Computed values

VPd3Cu2 [P4/mmm, no. 123] by LDA => theoretical band-gap energy 0.00 eV
SrMg2SnSi [I4mm, no. 107], antimony-for-tin substitution, 1 of 5 replaced by optB88-vdW => density of states within about 0.4 eV of the Fermi energy 0.306 states/eV per atom
NiC4N2H8O4 [C2/m, no. 12], fluorine-for-oxygen substitution, 1 of 8 replaced by HSE06 => theoretical HOMO-LUMO energy gap ΔEHL 2.208 eV, total magnetization of the cell 5 μB, highest spin magnetic moment among all atomic sites 1.711 μB
Rh2Cu2Zn3 [R-3m, no. 166] by HSE06 => elastic stiffness constant C33 234.1 GPa, elastic stiffness constant C44 33.76 GPa, Hill-averaged Poisson ratio 0.362
A15 Ti3Ir, gold-for-iridium substitution, 1 of 8 replaced by N12 => density of states within about 0.4 eV of the Fermi energy 1.345 states/eV per atom
(0 1 0)-oriented NaMn3O6 surface [C2/m, no. 12], film 12.6 angstroms in thickness by PBEsol => theoretical band-gap energy 0.00 eV
MgO2 [Pa-3], Mn substituting for Mg, 1 in 16 by PBEsol+SOC => total magnetization of the cell 4.999 μB, highest spin magnetic moment among all atomic sites 4.395 μB, magnitude of the largest atomic orbital magnetic moment 0.000 μB
MgCd2Zn4O7 [Cm, no. 8], neutral oxygen monovacancy (site 4 of 7), 42-atom supercell, elemental reference states by r²SCAN+D3(BJ) => energy of formation 4.36 eV
chalcopyrite CdGeP2 [I-42d], Si substituting for P, 1 in 16 by PET-OMat-S (machine-learned potential) => substitutional energy 1.11 eV
BaMgO2 [Pnma, no. 62] by HSE06 => effective mass of electrons 0.54 mₑ
Sc5CoZn4 [P4/mmm, no. 123] by SOGGA => density of states within about 0.4 eV of the Fermi energy 0.782 states/eV per atom, DOS spin polarization near EF 0.76 %, highest spin magnetic moment among all atomic sites 0.761 μB
TaNbCo [Fmmm, no. 69], zinc-for-cobalt substitution, 1 of 12 replaced by r2SCAN => density of states within about 0.4 eV of the Fermi energy 0.928 states/eV per atom
Cd2HgS2Se [Imm2, no. 44], chlorine-for-selenium substitution, 1 of 5 replaced by r²SCAN+D3(BJ) (remark: doubtful: it includes the strain energy of another functional's geometry) => substitutional energy -0.02 eV
cubic perovskite SrFeO3 [Pm-3m, no. 221], barium-for-strontium substitution, 1 of 7 replaced by PBEsol+DMFT => largest screened d-shell local moment in the paramagnetic phase 3.793 μB, largest instantaneous d-shell moment m_inst 3.948 μB
RuPt4Pd [P4/mmm, no. 123] by PBEsol => density of states within about 0.4 eV of the Fermi energy 1.286 states/eV per atom, Hill-averaged shear modulus GH 104.5 GPa, VRH Young's modulus 279.1 GPa, elastic stiffness constant C11 452.1 GPa, elastic stiffness constant C12 180.9 GPa, elastic stiffness constant C13 223.0 GPa
Ba2ScTaO6 [Amm2], neutral Sc-on-Ba antisite, 30-atom cell by HSE06 => theoretical largest energy gap near the Fermi level 3.236 eV, theoretical HOMO-LUMO energy gap ΔEHL 0.000 eV; vs experiment: undoped Ba2ScTaO6 (Fm-3m): band gap = 4.66 eV (powder, diffuse reflectance)
CaCdC2O6 [R-3], Ag substituting for Ca, 1 in 4 by r²SCAN+rVV10 => substitutional energy 7.98 eV
Si5Ge4Sn [Cm, no. 8], neutral germanium monovacancy (next to 1 Ge, 2 Si and 1 Sn), 30-atom supercell, elemental reference states by PET-OMat-S (machine-learned potential) => energy of formation 1.78 eV
InGa2B2P5 [R3m, no. 160] by r²SCAN+D3(BJ)-ATM (remark: doubtful) => effective mass of electrons 0.32 mₑ
Pt3S4Te2 [C2/m, no. 12] by PBEsol => minimum interatomic distance 2.400 Å
V2WMoS8 [P3m1, no. 156], neutral vanadium self-interstitial, 36-atom supercell by r²SCAN+D3(BJ) (remark: doubtful) => maximum host-atom displacement Δr_max 1.385 Å
SrAgTeF [P4/nmm] by HSE06 => cell volume per atom 22.9 Å³ per atom
VW2GeSi5 [I4mm, no. 107] by r²SCAN+SOC (remark: doubtful: it includes the strain energy of another functional's geometry) => ΔEf -0.26 eV per atom
BaGa5 [P6/mmm, no. 191] by MACE-MPA-0 (machine-learned potential) => ΔEf -0.30 eV per atom